{"formula": "eulytine (Bi4Si3O12)", "xc": "DD-r2SCANH with spin-orbit coupling", "theoretical band gap E_g [eV]": 5.82, "lab value": "optical gap 4.35 eV (single crystal, transmission cut-off wavelength)"}
{"formula": "hexagonal BaZnBe2O4", "sg": "P-62c", "xc": "HSE06", "theoretical band gap E_g [eV]": 4.38}
{"formula": "triclinic Y2Ge2O7", "sg": "P-1", "xc": "HSE06", "theoretical band gap E_g [eV]": 5.15}
{"formula": "cubic Zn4Se3S", "sg": "P-43m", "xc": "HSE06", "theoretical band gap E_g [eV]": 2.50}
{"formula": "monoclinic InNbO4", "xc": "HSE06", "theoretical band gap E_g [eV]": 4.86}
{"formula": "rhombohedral NaTbSe2", "sg": "R-3m", "xc": "HSE06", "remark": "4f levels left out", "theoretical band gap E_g [eV]": 2.63}
{"formula": "PbSn3O8", "sg": "P3221", "xc": "G0W0 with spin-orbit coupling", "theoretical band gap E_g [eV]": 2.97}
{"formula": "βII-Li2FeSiO4", "xc": "r2SCANh", "theoretical band gap E_g [eV]": 2.91}
{"formula": "monoclinic Zn2Si2As3P", "sg": "C2", "xc": "G0W0 with spin-orbit coupling", "theoretical band gap E_g [eV]": 1.90}
{"formula": "tetragonal BeHgSi2Sb4", "sg": "I-4", "xc": "r²SCAN", "theoretical band gap E_g [eV]": 0.62}
{"formula": "orthorhombic CaCd2Se3", "sg": "Imm2", "xc": "HSE06", "theoretical band gap E_g [eV]": 2.38}
{"formula": "tetragonal KRuAs", "sg": "P4/nmm", "xc": "rev-vdW-DF2", "theoretical band gap E_g [eV]": 0.00}
{"formula": "monoclinic Gd2MoO6", "xc": "r2SCAN+U+rVV10", "theoretical band gap E_g [eV]": 2.43, "lab value": "band gap 3.28 eV (powder, absorption edge from reflection spectrum)"}
{"formula": "cubic SnS2", "sg": "Fd-3m", "xc": "HSE06", "theoretical band gap E_g [eV]": 2.07, "lab value": "SnS2 (2H): band gap 2.18 eV"}
{"formula": "rhombohedral AlS", "sg": "R3m", "xc": "GW (G₀W₀@r2SCAN)", "theoretical band gap E_g [eV]": 2.79}
{"formula": "orthorhombic Ba3Ga2As4", "sg": "Pnma", "case": "start: r²SCAN", "xc": "GW (G₀W₀@r2SCAN)", "theoretical band gap E_g [eV]": 1.35}